Calculated properties

PET-OMAD-S+D3(BJ) (machine-learned potential) gives MoWSe2S2 [P3m1, No. 156] (4 + 4 superlattice) an E_f of -0.84 eV/atom. PET-OMat-S (machine-learned potential) predicts that SnCsClIBr [P4/mmm, No. 123] (2 + 2 superlattice) has an E_f of -1.34 eV/atom. r²SCAN+rVV10 gives Ti2ZrHfN4 [P2/m, No. 10] (2 + 2 superlattice) (remark: doubtful: it includes the strain energy of another functional's geometry) an E_f of -2.03 eV/atom. r²SCAN+D3(BJ) gives GaAlHgS4 [I-4, No. 82] (1 + 1 superlattice) (remark: doubtful: it includes the strain energy of another functional's geometry) an E_f of -0.91 eV/atom. PET-OMAD-S (machine-learned potential) predicts that SnK2GeSb2 [P3m1, No. 156] (1 + 1 superlattice) has an E_f of -0.30 eV/atom. PBEsol+D3(BJ) gives cubic CdCsBr3 (remark: doubtful: it includes the strain energy of another functional's geometry) an E_f of -1.49 eV/atom. Measurements on CdCsBr3 (P63/mmc) find a formation enthalpy of -743 kJ/mol (powder, 298.1 K, solution calorimetry). PET-MAD-S 1.6 (machine-learned potential) gives BiLaTe2F2 [P3m1, No. 156] (1 + 1 superlattice) an E_f of -2.02 eV/atom. PBEsol gives A15 PtNb3 [Pm-3n, No. 223] an E_f of -0.43 eV/atom. PBE gives ordered PdSi0.5Ge0.5 [P21/c, No. 14] (2 + 2 superlattice) (remark: doubtful: it includes the strain energy of another functional's geometry) an E_f of -0.48 eV/atom. MACE-MPA-0 (machine-learned potential) predicts that HfTiC2 [P-6m2] (remark: doubtful: it relaxed to a cell whose proportions differ from the given one's by over 8%) has an E_f of -0.77 eV/atom. MACE-MPA-0 (machine-learned potential) predicts that smithsonite (ZnCO3) has an E_f of -1.58 eV/atom. When it is measured, the formation enthalpy is -193.3 kcal/mol (298 K). PET-MAD-S 1.6 (machine-learned potential) gives Li4BaNaSi2 [Pmm2] (1 + 1 superlattice) an E_f of -0.21 eV/atom. PBE predicts that Ga2NP [R3m, No. 160] has an E_f of -0.17 eV/atom. MACE-MPA-0 (machine-learned potential) gives Sn2Cu3Mn3 [P-3m1, No. 164] (2 + 2 superlattice) an E_f of 0.07 eV/atom. PBEsol gives chalcopyrite AlAgS2 [I-42d, No. 122] an E_f of -0.76 eV/atom. PET-MAD-S 1.6 (machine-learned potential) predicts that InTi2N MAX phase has an E_f of -1.25 eV/atom. PET-OMAD-S (machine-learned potential) predicts that tetragonal WSi2 [I4/mmm, No. 139] has an E_f of -0.44 eV/atom. In the lab, WSi2 (I4/mmm) shows a formation enthalpy of -22.4 kcal/mol (298 K). SCAN predicts that ordered In0.5Ga0.5Sb [P3m1, No. 156] (3 + 3 superlattice) (remark: doubtful: it includes the strain energy of another functional's geometry) has an E_f of -0.13 eV/atom. LDA gives CdSnRb2I6 [P4/m, No. 83] (remark: doubtful: it includes the strain energy of another functional's geometry) an E_f of -1.26 eV/atom. PBE gives Mg6O4SeS [P-3m1, No. 164] (2 + 2 superlattice) (remark: doubtful: it includes the strain energy of another functional's geometry) an E_f of -2.00 eV/atom. LDA gives a two-dimensional (2D) nanosheet of InYCl2 an E_f of -1.28 eV/atom. PET-OMat-S (machine-learned potential) predicts that Zr2TiHfN4 [P2/m, No. 10] (2 + 2 superlattice) has an E_f of -1.78 eV/atom. r²SCAN+D3(BJ) gives AlInO3 [R3c, No. 161] (remark: doubtful: it includes the strain energy of another functional's geometry) an E_f of -2.60 eV/atom. PBE+D4 gives ZnHgTeSe [R3m, No. 160] (remark: doubtful: it includes the strain energy of another functional's geometry) an E_f of -0.26 eV/atom. MACE-MPA-0 (machine-learned potential) gives ZrCrCN [P3m1] an E_f of -0.41 eV/atom. PET-OMat-S (machine-learned potential) gives SnRbCsCl6 [R-3m, No. 166] (2 + 2 superlattice) an E_f of -1.70 eV/atom. SevenNet-l3i5 (machine-learned potential) predicts that CsSnClBr2 [Pmmm] has an E_f of -1.35 eV/atom. optB88-vdW gives PdPtGe2 [Pmc21] (1 + 1 superlattice) an E_f of -0.39 eV/atom. revPBE gives IrNiY [Imma, No. 74] (1 + 1 superlattice) (remark: doubtful: it includes the strain energy of another functional's geometry) an E_f of -0.62 eV/atom. AM05 predicts that NiCoSi4 [P4/mmm, No. 123] (remark: doubtful: it includes the strain energy of another functional's geometry) has an E_f of -0.55 eV/atom. revPBE gives Cd3Zn3S2Se2Te2 [Pc, No. 7] (2 + 2 superlattice) (remark: doubtful: it includes the strain energy of another functional's geometry) an E_f of -0.58 eV/atom. PBEsol gives ordered PtGe0.5Si0.5 [Pmn21, No. 31] (remark: doubtful: it includes the strain energy of another functional's geometry) an E_f of -0.60 eV/atom.